Simulation summary

rhombohedral potassium metaarsenate in R-3, no. 148
functional: HSE06
volume: 13.2 Å³ per atom
observed: KAsO3 (P21/c): volume 17.18 Å³/atom (100 K, diffraction)

Bi4As2Se3 in P-3m1, -3% uniaxial strain along [1-100]
functional: HSE06+D3
lattice constant a: 4.071 Å
lattice constant c: 16.97 Å
density: 8.183 g/cm³
mean distance to the nearest neighbour: 2.841 Å
shortest distance from Se to its first shell of neighbours: 2.797 Å
longest distance from Se to its first shell of neighbours: 3.071 Å

orthorhombic CdHg<sub>4</sub>Se<sub>3</sub>Te<sub>2</sub> in Imm2, no. 44, under biaxial strain of +1.6% in the (001) plane, other dimensions fixed
functional: r²SCAN
lowest optical phonon at the zone centre (negative if imaginary): 16.49 cm⁻¹

monoclinic In<sub>5</sub>PBi<sub>2</sub>Sb<sub>2</sub> in C2/m, no. 12
functional: PBEsol
density of states within about 0.2 eV of the Fermi level: 0.424 states/eV per atom

monoclinic ordered HgSe<sub>0.75</sub>Te<sub>0.25</sub> in Cm, no. 8, constrained to the Cd<sub>4</sub>Se<sub>3</sub>Te lattice
functional: MACE-MPA-0 (machine-learned potential)
lowest optical phonon at the zone centre (negative if imaginary): 14.87 cm⁻¹

hexagonal molybdenum phosphide
functional: r²SCAN
lattice constant a: 3.236 Å
lattice constant c: 3.179 Å
density: 7.309 g/cm³
mean distance to the nearest neighbour: 2.453 Å
shortest distance from Mo to its first shell of neighbours: 2.453 Å
longest distance from Mo to its first shell of neighbours: 2.453 Å
observed: a = 3.22, c = 3.19 Å, density 7.34 g/cm³

triclinic In<sub>2</sub>AlGaSe<sub>6</sub> in P1, no. 1, at 2 gigapascals
functional: LDA
calculated smallest direct gap: 0.907 eV

TiPtS3Se in P3m1
functional: optPBE-vdW
elastic constant C13: 18.39 GPa
elastic constant C33: 40.40 GPa
elastic constant C44: 2.33 GPa
largest spin moment on one atom: 0.216 μB
Poisson's ratio (Hill average): 0.375

triclinic Ag<sub>2</sub>InGaTeSe<sub>3</sub> in P1, no. 1
functional: HISS
hole mass (harmonic mean over directions): 0.311 m_e
shear modulus (Hill average): 18.03 GPa
Young's modulus (Hill average): 48.44 GPa
highest zone-centre vibration of the computed cell: 243.3 cm⁻¹
energy of mixing from Ag2In2TeSe3 and Ag2Ga2TeSe3 in the C2 structure: 0.817 meV/atom
Poisson's ratio (Hill average): 0.344

Mg4ZnSe5 in I-4m2
functional: PBEsol
static permittivity: 7.8

trigonal HfZrS<sub>3</sub>Te in P3m1, no. 156, under biaxial strain of +1.5% in the (0001) plane, other dimensions fixed
functional: optB88-vdW
calculated band gap: 0.00 eV

monoclinic Na<sub>2</sub>Pb<sub>2</sub>S<sub>3</sub> in C2/m, no. 12, +0.75% strain applied along the [001] axis
functional: PBEsol
calculated band gap: 1.15 eV

orthorhombic TiGeSi<sub>2</sub>O<sub>8</sub> in Immm, no. 71, biaxially strained by +1.6% in the (001) plane
functional: r²SCAN
energy relative to the unstrained cell: 11.02 meV/atom
mean in-plane stress, positive in tension: 12.09 GPa

tetragonal lead dioxide in I4<sub>1</sub>/amd, no. 141, under biaxial strain of +3% in the (100) plane, other dimensions fixed
functional: PET-MAD-S 1.6 (machine-learned potential)
lowest optical phonon at the zone centre (negative if imaginary): 81.55 cm⁻¹

hexagonal RbAu<sub>5</sub> in P6/mmm, no. 191
functional: PBEsol
density of states within about 0.2 eV of the Fermi level: 0.216 states/eV per atom
Drude plasma energy (mean over directions): 5.081 eV
Drude plasma energy (in the basal plane): 4.653 eV
Drude plasma energy (along c): 5.844 eV
resistivity times mean free path, ρλ (mean over directions): 19.27 10⁻¹⁶ Ω m²
resistivity times mean free path, ρλ (in the basal plane): 22.84 10⁻¹⁶ Ω m²

Ni3Sn in P63/mmc, -2.4% uniaxial strain along [1-100]
functional: PBEsol
volume: 12.3 Å³ per atom
observed: unstrained Ni3Sn (P63/mmc): volume 12.89 Å³/atom (diffraction)

rhombohedral TeSO<sub>6</sub> in R-3, no. 148, constrained to the TeSeO<sub>6</sub> lattice
functional: GW (G0W0 from HSE06)
calculated smallest direct gap: 2.824 eV

tetragonal Y<sub>3</sub>RuZn<sub>2</sub> in P4/mmm, no. 123
functional: HSE06
volume: 21.9 Å³ per atom

Y2Ag2Se3S in Cm
functional: MACE-MPA-0 (machine-learned potential)
volume: 26.1 Å³ per atom

cubic In<sub>4</sub>P<sub>3</sub>Bi in P-43m, no. 215
functional: PBEsol
remark: without LO-TO splitting
top optical phonon: 287 cm⁻¹

tetragonal HfAg<sub>5</sub> in P4/mmm, no. 123
functional: PET-OMAD-S (machine-learned potential)
volume: 17.4 Å³ per atom

Cu1 K4 Rb1 Sb2 in R3̄m
functional: SevenNet-0+D3(BJ) (machine-learned potential)
remark: without LO-TO splitting
top optical phonon: 244 cm⁻¹

tetragonal V<sub>2</sub>Pt<sub>3</sub>Zn in P4/mmm, no. 123
functional: PET-OMAD-S (machine-learned potential)
shear modulus (Hill average): 113.4 GPa
Young's modulus (Hill average): 291.6 GPa
elastic constant C11: 425.8 GPa
elastic constant C12: 99.55 GPa
elastic constant C13: 164.6 GPa
elastic constant C33: 332.6 GPa

KRb3Sr4Bi2As2 in Imm2
functional: PBEsol
volume: 42.2 Å³ per atom